Simulation summary

crystal	space group	case	theory	remark	result	measured
MoTeO₆	R3̄	temperature: 300 K	r²SCAN	-	cubic-to-harmonic force ratio in percent at classical thermal displacements 13; 100 × τ_4ph⁻¹/τ_total⁻¹ for heat-carrying modes 4; wave-like tunneling share of κL in percent 2	-
TaNiS₅	Cmcm	-	r²SCAN+rVV10	-	maximum phonon frequency 368 1/cm; mean vibrational frequency 239 1/cm; Debye temp. (from avg. phonon frequency) 459 K; widest phononic band gap 0 1/cm; E_ZPE 44.5 meV/atom; isochoric specific heat capacity (298 K) 0.387 J/g·K	-
Zn8Se7S	F-43m	S 2p core level, reference: 2H-TaS2, in space group 194	r²SCAN	-	BE relative to the VBM 161.32 eV; core-level shift (CLS) 0.51 eV; initial-state shift -0.11 eV; screening correction to the initial-state core-level shift 0.62 eV	-
AlN	F-43m	-	r²SCAN	-	isochoric specific heat capacity (298 K) 0.724 J/g·K	-
lithium nitridoborate	P2₁/c	electron carriers	HSE06 + SOC	-	(S²σ/τ)_max at room temperature 9.6 ×10¹⁰ W/(m K² s); (S²σ/τ)_max at T = 600 K 23 ×10¹⁰ W/(m K² s); (S²σ/τ)_max at T = 900 K 40 ×10¹⁰ W/(m K² s)	-
alpha-cesium fluorosulfite	Pnma	-	r²SCAN	-	static dielectric constant 6	-
Ca₂AgTaO₆	P2₁/m	positive charge carriers (holes)	r²SCAN + SOC	The undoped crystal's own electrons and holes change the coefficient by 10 μV/K or more up to 10¹⁸ per cm³ at 600 K and up to 10¹⁹ at 900 K, and the second set's often at heavier doping and lower temperature too. Those values, of which some even have their sign reversed, hang on the gap, and on giving electrons and holes the same relaxation time. r2SCAN usually makes a gap too narrow. HSE06 gives these bands a gap of 1.67 eV	thermopower S with 1e+18 carriers/cm³ at 900 K -38 uV/K; thermopower S with 1e+19 carriers/cm³ at 900 K 360 uV/K; thermopower S with 1e+20 carriers/cm³ at 900 K 422 uV/K; thermopower S with 1e+21 carriers/cm³ at 900 K 229 uV/K	-
melilite-type Ba₂CuGe₂O₇	-	-	r²SCAN	-	rms displacement of O along c at 298 K 0.106 Å; u_rms of O perpendicular to c at 298 K 0.135 Å	-
CaYCuTe₃	P2₁/m	-	r²SCAN+rVV10	-	isochoric specific heat capacity (298 K) 0.253 J/g·K	-
magnesium manganite	I4₁/a	-	r²SCAN+U	-	maximum phonon frequency 709 1/cm; highest LO phonon frequency at Γ 709 1/cm; mean vibrational frequency 381 1/cm; Debye temp. (from avg. phonon frequency) 731 K; widest phononic band gap 0 1/cm; E_ZPE 70.8 meV/atom	-
copper titanate	P1̄	temperature: 300 K	r²SCAN	-	κL along a 10 W m⁻¹ K⁻¹; lattice thermal conductivity along the b axis 10 W m⁻¹ K⁻¹; lattice thermal conductivity along the c axis 11 W m⁻¹ K⁻¹	-
Zn₂TeS	P4̄m2	-	HSE06 + SOC	-	intrinsic carrier concentration ni at T = 900 K 5.5e+14 cm⁻³	-
Pb4(CO3)Cl6·H2O	P21/m	-	r²SCAN+rVV10	-	volume 19 Å³ per atom	volume = 18.94 Å³/atom (diffraction)
RuAsTe	P21/c	electrons	r²SCAN + SOC	The undoped crystal's own electrons and holes change the coefficient by 10 μV/K or more up to 10¹⁸ per cm³ at 900 K, and the second set's often at heavier doping and lower temperature too. Those values hang on the gap, and on giving electrons and holes the same relaxation time. r2SCAN usually makes a gap too narrow. HSE06 gives these bands a gap of 1.60 eV	(S²σ/τ)_max at room temperature 15 ×10¹⁰ W/(m K² s); (S²σ/τ)_max at T = 600 K 39 ×10¹⁰ W/(m K² s); (S²σ/τ)_max at T = 900 K 54 ×10¹⁰ W/(m K² s)	-
Mg₂HgSe₃	Cc	-	r²SCAN+rVV10	-	phonon free energy Fph(50 K) 29 meV/atom; phonon free energy Fph(100 K) 23 meV/atom; phonon free energy Fph(200 K) -1 meV/atom; phonon free energy Fph(298 K) -36 meV/atom; phonon free energy Fph(600 K) -185 meV/atom; phonon free energy Fph(1000 K) -442 meV/atom	-
aluminium oxide	Pbca	temperature: 300 K	r²SCAN	-	lattice thermal conductivity κL 20 W m⁻¹ K⁻¹; κL (isotopically pure) 20 W m⁻¹ K⁻¹; polycrystalline lattice thermal conductivity (100 nm grain size) 13 W m⁻¹ K⁻¹; lattice thermal diffusivity 6.3 mm²/s; constant-volume volumetric heat capacity ρc_v 3.13 MJ/(m³ K); Cv-weighted anharmonic phonon linewidth as % of frequency 0.83	Al2O3 (sapphire, R-3c): thermal conductivity = 0.35 W/(cm K) (300 K)
Pb₈Zn(BO₃)₆	R3̄	positive charge carriers (holes)	HSE06 + SOC	-	thermopower S with 1e+18 carriers/cm³ at 900 K 767 uV/K; thermopower S with 1e+19 carriers/cm³ at 900 K 568 uV/K; thermopower S with 1e+20 carriers/cm³ at 900 K 370 uV/K; thermopower S with 1e+21 carriers/cm³ at 900 K 177 uV/K	-
CaCuMg30O32	P4/mmm	-	r²SCAN	-	mean Ca on-site force constant 269 N/m; mean Cu on-site force constant 196 N/m; mean Mg on-site force constant 188 N/m; mean O on-site force constant 196 N/m	-
Bi₂SeS₂	Immm	-	r²SCAN+rVV10	-	volume 29 Å³ per atom	-
Ba₅Bi₂O₂	C2/m	-	HSE06 + SOC	-	intrinsic carrier concentration ni at T = 600 K 3.1e+15 cm⁻³; intrinsic carrier concentration ni at T = 900 K 2.5e+17 cm⁻³	-
Ge₄SeS₃	Pm	positive charge carriers (holes)	HSE06 + SOC	-	thermopower S with 1e+18 carriers/cm³ at 900 K 645 uV/K; thermopower S with 1e+19 carriers/cm³ at 900 K 498 uV/K; thermopower S with 1e+20 carriers/cm³ at 900 K 306 uV/K; thermopower S with 1e+21 carriers/cm³ at 900 K 137 uV/K	-
calcium amidoborane	C2	-	r²SCAN and r²SCAN+rVV10	-	refractive index for light polarized at θ = 5° from z and φ = 180° from x 1.653; refractive index nb (E ∥ b) 1.680; refractive index for light polarized at θ = 85° from z and φ = 0° from x 1.696	-
Zn(N3)2	C2	-	r²SCAN	-	phonon free energy Fph(50 K) 108 meV/atom; phonon free energy Fph(100 K) 105 meV/atom; phonon free energy Fph(200 K) 92 meV/atom; phonon free energy Fph(298 K) 73 meV/atom; phonon free energy Fph(600 K) -17 meV/atom; phonon free energy Fph(1000 K) -186 meV/atom	-
Li₅ReN₄	Pmmn	electron carriers	r²SCAN + SOC	-	(S²σ/τ)_max at room temperature 6.3 ×10¹⁰ W/(m K² s); (S²σ/τ)_max at T = 600 K 17 ×10¹⁰ W/(m K² s); (S²σ/τ)_max at T = 900 K 25 ×10¹⁰ W/(m K² s)	-
Nb2Se9	P-1	-	r²SCAN+rVV10 and r²SCAN	-	centre of the most intense infrared absorption band 74 1/cm; intensity of the strongest IR band 152 km/mol; total infrared intensity 554 km/mol; max. polar LO freq. 326 1/cm	-
La₂ZnO₄	C2/m	positive charge carriers (holes)	r²SCAN + SOC	-	thermopower S with 1e+18 carriers/cm³ at 900 K 843 uV/K; thermopower S with 1e+19 carriers/cm³ at 900 K 645 uV/K; thermopower S with 1e+20 carriers/cm³ at 900 K 447 uV/K; thermopower S with 1e+21 carriers/cm³ at 900 K 250 uV/K	-
MnGa₂TeS₃	P1	-	r²SCAN and HSE06	signs depend on the cell's orientation	piezoelectric stress coefficient e21 -0.02 C m⁻²; piezoelectric stress coefficient e22 -0.06 C m⁻²; piezoelectric stress coefficient e23 -0.01 C m⁻²; piezoelectric stress coefficient e24 0.00 C m⁻²; piezoelectric stress coefficient e25 0.04 C m⁻²; piezoelectric stress coefficient e26 -0.04 C m⁻²	-
frolovite (calcium metaborate tetrahydrate)	-	-	r²SCAN+rVV10	-	formation enthalpy -1.8 eV per atom	-
orthorhombic distrontium silicide	-	-	r²SCAN	-	centre of the most intense infrared absorption band 166 1/cm; intensity of the strongest IR band 550 km/mol; total infrared intensity 1816 km/mol; max. polar LO freq. 252 1/cm	-
Zn5TeSe4	R3m	-	r²SCAN + SOC	The undoped crystal's own electrons and holes change the coefficient by 10 μV/K or more up to 10¹⁸ per cm³ at 900 K, and the second set's often at heavier doping and lower temperature too. Those values hang on the gap, and on giving electrons and holes the same relaxation time. r2SCAN usually makes a gap too narrow. HSE06 gives these bands a gap of 1.17 eV	intrinsic a-axis conductivity normalised by the relaxation time τ at 600 K 0.0030 ×10¹⁸ per Ω m s; intrinsic a-axis conductivity normalised by the relaxation time τ at 900 K 0.048 ×10¹⁸ per Ω m s; ratio of c-axis electrical conductivity to relaxation time at 600 K without doping 0.0019 ×10¹⁸ per Ω m s; ratio of c-axis electrical conductivity to relaxation time at 900 K without doping 0.032 ×10¹⁸ per Ω m s	-
InNbTeO5(TeO3)	Pca21	-	r²SCAN	-	maximum phonon frequency 922 1/cm; mean vibrational frequency 349 1/cm; Debye temp. (from avg. phonon frequency) 669 K; widest phononic band gap 13 1/cm; E_ZPE 64.8 meV/atom; isochoric specific heat capacity (298 K) 0.390 J/g·K	-
Lu₃ScO₆	R3̄	-	r²SCAN	-	Fröhlich α (electrons) 1.65; binding energy of the electron polaron 127 meV; m*_pol (electron) 0.67 m₀; hole–LO-phonon Fröhlich coupling αh 4.87; hole polaron binding energy 393 meV; mean longitudinal optical phonon energy 75 meV	-